DFT results

r²SCAN predicts that AsPRu (P2/m) (remark: without LO-TO splitting) has a highest zone-center phonon frequency of 444 cm⁻¹. r2SCAN+U gives Mn2O5Sr2 (Pbam) (remark: without LO-TO splitting) a highest zone-center phonon frequency of 646 cm⁻¹. r²SCAN gives YMnAlS4 (Imma) (remark: without LO-TO splitting) a highest zone-center phonon frequency of 391 cm⁻¹. r²SCAN gives Mg2O4Si (Fddd) (remark: without LO-TO splitting) a highest zone-center phonon frequency of 988 cm⁻¹. When Mg2O4Si (Fd-3m) is measured, the highest zone-centre phonon is 834 cm⁻¹ (Raman). r²SCAN predicts that B3H12KZn (R3) (remark: without LO-TO splitting) has a highest zone-center phonon frequency of 2562 cm⁻¹. r²SCAN gives B4CaF2O6 (P-1) (remark: without LO-TO splitting) a highest zone-center phonon frequency of 1450 cm⁻¹. r2SCAN+U gives F6NbV (P-1) (remark: without LO-TO splitting) a highest zone-center phonon frequency of 567 cm⁻¹. r2SCAN+U gives CsO7P2Ti (P21/c) (remark: without LO-TO splitting) a highest zone-center phonon frequency of 1229 cm⁻¹. r²SCAN gives B4Mn (Pnnm) (remark: without LO-TO splitting) a highest zone-center phonon frequency of 971 cm⁻¹. r²SCAN gives CuLi3O3 (P42/mnm) (remark: without LO-TO splitting) a highest zone-center phonon frequency of 671 cm⁻¹. r²SCAN predicts that FeH6Th (R-3m) (remark: has imaginary modes; without LO-TO splitting) has a highest zone-center phonon frequency of 1936 cm⁻¹. r2SCAN+rVV10 predicts that CaSn2Se3 (Immm) (remark: without LO-TO splitting) has a highest zone-center phonon frequency of 192 cm⁻¹. r2SCAN+rVV10 predicts that Te2SO7 (Pmn21) (remark: without LO-TO splitting) has a highest zone-center phonon frequency of 1208 cm⁻¹. r²SCAN gives Ba3Sn2O7 (I4/mmm) (remark: without LO-TO splitting) a highest zone-center phonon frequency of 658 cm⁻¹. r2SCAN+rVV10 gives Mn2CrS6 (C2/m) (remark: has imaginary modes; without LO-TO splitting) a highest zone-center phonon frequency of 360 cm⁻¹. r²SCAN gives NbO4Yb (C2/c) (remark: without LO-TO splitting) a highest zone-center phonon frequency of 803 cm⁻¹.